Simulation summary

With PBEsol, we obtain for cupric oxide (P42/mmc) (biaxially strained by -2.4% in the (001) plane) a cell length a of 2.828 angstrom, a cell length c of 5.201 angstrom, a volumetric mass density of 6.352 g/cm³, an average nearest-neighbor distance of 1.921 angstrom, a shortest Cu–neighbor distance in the first coordination shell of 1.921 angstrom and a largest Cu–ligand distance in the first coordination shell of 1.921 angstrom. In the lab, unstrained CuO (C2/c) shows a density of 6.4 g/cm³ (293 to 298 K).
With HSE06@PBE, we obtain for SiSbAsO7 (P63) (biaxially strained by +0.8% in the (11-20) plane) a theoretical bandgap energy of 3.79 eV.
Calculations on Y3Sc2GaN6 (P3m1) with PBEsol (remark: doubtful: the gap is so narrow that the bands may be inverted) yield a direction-averaged hole mass mh (harmonic mean) of 0.540 m0.
Calculations on W3Ag (Cmmm) (pressurized to 1.5 GPa) with PBEsol yield a DOS within ~0.2 eV of EF of 0.603 states/eV per atom and an average Fermi velocity of 5.465 10⁵ m/s.
Calculations on ZnBi2O6 (P42/mnm) (biaxially strained by +3% in the (001) plane) with PBE yield a mean atomic volume of 14.0 Å³ per atom.
With revTPSS, we obtain for TlBi2 (P6/mmm) a DOS within ~0.2 eV of EF of 0.472 states/eV per atom and an average Fermi velocity of 10.66 10⁵ m/s.
Calculations on lithium metavanadate (C2/c) with PBE+U yield a cell length a of 10.39 angstrom, a b-axis length of 8.554 angstrom, a cell length c of 5.959 angstrom and a conventional unit-cell parameter β of 111.1 deg. When it is measured, a = 10.155, b = 8.421, c = 5.881 Å (powder XRD, on the paper's own axes).
Calculations on a sheet of ZnCdP2S6 with HSE06 yield a CBM depth below vacuum of 3.69 eV.